Compound; Symmetry; System; Functional; Remark; Result; expt.
(10-11)-oriented Sn3As2S6 surface; P-3; d_slab = 13.2 Å; r2SCAN+SOC; doubtful: it includes the strain energy of another functional's geometry; surface energy per unit area 0.03 J/m2; -
(100)-oriented W3TiN4 surface; Imm2; d_slab = 5.7 Å; SevenNet-0 (machine-learned potential); -; surface energy per unit area 1.39 J/m2; -
(11-20)-oriented Al3GaAsSb3 surface; P3m1; d_slab = 8.5 Å; sX-LDA; -; ionization energy 5.52 eV; -
α-lanthanum metaborate; -; Al replacing B (Al(B)) (3-fold site), 1 in every 12 substituted; HISS; doubtful: the cell isn't fully relaxed; "calculated largest E_g near the Fermi energy 8.250 eV; calculated E_gap (HOMO-LUMO) 8.250 eV"; -
AgAlO2 (silver aluminate); Pna21; Ni replacing Al (Ni(Al)), 1 in every 8 substituted; HSE06; -; "calculated largest E_g near the Fermi energy 2.292 eV; calculated E_gap (HOMO-LUMO) 2.292 eV; total spin moment m_s of the cell 3 μB; maximum site-projected spin moment 2.056 μB"; undoped AgAlO2 (Pna21): band gap 2.95 eV (powder)
Ni3PtFeMn; P4mm; -; r²SCAN; doubtful: it includes the strain energy of another functional's geometry; enthalpy of formation -0.12 eV atom⁻¹; -
GaCu3Sc2; R-3m; Li replacing Ga (Li(Ga)), 1 in every 4 substituted; r²SCAN; -; substitution energy 1.59 eV; -
Rb2NaHgF6; I4/m; (100) surface, 12.3 Å film; vdW-DF3-opt2; -; workfunction 7.38 eV; -